Cs2Ag2SiTe4 (Ibam), vacant Te site / the study of a defect in DD-RSH-CAM (with r2SCAN+rVV10's lattice and size correction) / donor level below the CBM (DD-RSH-CAM) 1.78 eV / ΔE between deepest V_anion level and nearest band edge (DD-RSH-CAM) 0.70 eV
CsV14S4 (P4/mmm) / GGA-PBEsol / average volume per atom 16 Å³/atom
Cs2Ag2PdTe3 (P21/m) / r2SCAN+rVV10 / heat of formation -0.6 eV atom⁻¹
OsAl6 (Cmcm) / r²SCAN / heat of formation -0.3 eV atom⁻¹
Ag12PbMg5Ge6Se24 (C2), (110) surface / r²SCAN / specific surface energy 0.4 J/m²
Ba2GaGeN (P2_1/m) / r2SCAN+rVV10 / ρ_calc 5.39 g/cc / formation energy with respect to competing phases -38 meV atom⁻¹ / cohesive energy (E_coh) 4.06 eV atom⁻¹
TiMnCoNiSb2 (R3m) / r²SCAN / bulk modulus B 128 GPa
HfZr3O (Pm-3m), (1 1 1) surface plane / r2SCAN+rVV10 / specific surface energy 2.1 J/m²
chalcopyrite AgAlS2 (I-42d) / HSE / calculated smallest direct gap 3.16 eV; vs experiment: band gap = 3.13 eV (single crystal, room-temperature gap)
Fe2TiSi (Cm) / r²SCAN / total magnetic moment per atom 0.8 μB/atom
Li7AlNb2O10 (P-1), (0 0 1) surface plane / r²SCAN / specific surface energy 0.8 J/m²
(H3O)Cd(HCl)BrClF (C2/m) / r2SCAN+rVV10 / heat of formation -1.2 eV atom⁻¹